First-principles data

Calculations on a (100) slab of orthorhombic WHfO4 (space group #31) (thickness t = 9.1 Å) with r2SCAN yield an ionization energy of 2.7 eV.
Calculations on the (111) surface of Ni (space group Fm-3m) (12.2 Å film) with LDA yield a theoretical band gap of 0.0 eV. Measurements on bulk Ni (Fm-3m) find a band gap of 0 eV (a metal, no gap).
With HSEsol, we obtain for a Pb substitutional on In (PbIn) (next to 1 Ga, 2 S and 1 Se) in monoclinic Ga2In2S3Se (space group #6) (1 out of 8) a theoretical widest gap near the Fermi level of 1.477 eV.
Calculations on an In substitutional on Si (InSi) (next to 3 C) in rhombohedral GeSi2C2 (space group #160) (25% In substitution) with PBEsol yield a lattice constant a of 3.313 Å, a lattice constant c of 43.05 Å, a mean distance from the doped site to its 3 nearest neighbours of 2.127 Å and a change in volume per atom of 10.27 %.
With r2SCAN, we obtain for a neutral missing C atom (VC) (next to 3 Ta and 3 Zr) in trigonal TaZr2C3 (space group #164) (supercell size: 24 atoms) a density of states within about 0.4 eV of the Fermi level of 0.238 states/eV per atom.
Calculations on a (010) slab of monoclinic InAl3AsBi3 (space group #8) (thickness t = 4.4 Å) with HSE06 yield a theoretical smallest direct gap of 1.990 eV.
Calculations on a neutral Ag vacancy (site 2 of 2) in Ag (space group C2/m) (27-atom cell, from the pure elements) with LDA (remark: doubtful: it includes the strain energy of another functional's geometry) yield a formation energy of 1.2 eV.
Calculations on B1 vanadium(IV) carbide with r2SCAN yield a volume of 9 Å³ per atom. Measurements on VC (Fm-3m) find a volume of 9.14 Å³/atom (diffraction).
Calculations on trigonal NbTaN (space group #156) with MACE-MPA-0 (machine-learned potential) yield a shear modulus (Hill average) of 60.15 GPa, a Young's modulus (Hill average) of 167.9 GPa, an elastic constant C11 of 401.5 GPa, an elastic constant C12 of 171.5 GPa, an elastic constant C13 of 207.0 GPa and an elastic constant C33 of 453.6 GPa.
Calculations on In substituting for Ag in WMoAgAl5 (space group P4/mmm) (1 in 4) with LDA (remark: doubtful: the average over energy may be far from the value at the Fermi level itself, and can even change the other way) yield a density of states within about 0.4 eV of the Fermi level of 0.297 states/eV per atom.
With PBEsol, we obtain for a (010) slab of orthorhombic TiZrSi4 (space group #38) (thickness t = 7.2 Å) a work function of 4.4 eV.
Calculations on a S substitutional on P (SP) in rhombohedral boron subphosphide (space group #166) (1 out of 4) with HSE06+D3(BJ) (remark: doubtful: the run may have ended in a false, metastable or unconverged electronic or spin state) yield a theoretical widest gap near the Fermi level of 1.535 eV, a theoretical gap between filled and empty levels of 0.000 eV, a net spin moment of the cell of 0.250 μB and a largest spin moment on one atom of 0.087 μB. Measurements on undoped B6P (R-3m) find a band gap of 3.35 eV.
Calculations on Pt6SiGe2 (space group P-6) with BLYP (remark: doubtful: it includes the strain energy of another functional's geometry) yield a formation energy of -0.2 eV per atom.
With PBE+D3(BJ), we obtain for Br substituting for Te (site 2 of 3) in BiTe (space group P-3m1) (1 in 18) (remark: doubtful) a substitution energy of -0.2 eV.
Calculations on monoclinic Al2Sc2YN5 (space group #12) with PET-OMat-S (machine-learned potential) yield a shear modulus (Hill average) of 116.3 GPa, a Young's modulus (Hill average) of 289.3 GPa, a highest zone-centre vibration of the computed cell of 650.6 cm⁻¹ and an energy of mixing from YSc4N5 and YAl4N5 in the C2/m structure of 62.01 meV/atom.
With PBE0+D3(BJ), we obtain for monoclinic NaKH2SeS (space group #6) (remark: doubtful: it includes the strain energy of another functional's geometry) an energy of mixing from KNaH2S2 and KNaH2Se2 in the Pm structure of 5.992 meV/atom.
With PBEsol, we obtain for a neutral missing F atom (VF) in tetragonal ZrHfN2F2 (space group #115) (supercell size: 24 atoms) a mean outward shift of the defect site's first shell of neighbours of -0.037 Å and a largest shift of a host atom of 0.065 Å.
With MACE-MPA-0 (machine-learned potential), we obtain for B2 AgSc (space group #221) a formation energy of -0.3 eV per atom. Measurements on AgSc (Pm-3m) find a formation enthalpy of -0.272 eV/atom.
With MACE-MPA-0 (machine-learned potential), we obtain for Na2Pt4Se3S3 (space group Cm) a volume of 22 Å³ per atom.
Calculations on a (100) slab of monoclinic ZnMg2O3 (space group #12) (thickness t = 19.2 Å) with HSE06@PBE yield an ionization energy of 6.6 eV.
Calculations on monoclinic Ge3SSeTe (space group #8) with PET-OMAD-S (machine-learned potential) yield a formation energy of -0.2 eV per atom.
With PBEsol, we obtain for tetragonal Si3Ge (space group #115) a volume of 21 Å³ per atom.
Calculations on a (11-20) slab of trigonal Ga3InP4 (space group #156) (thickness t = 9.9 Å) with PBEsol yield an ionization energy of 5.4 eV.
With HSE06@PBE, we obtain for a (11-20) slab of trigonal CdMgSSe (space group #156) (thickness t = 4.2 Å) an electron affinity of 3.3 eV.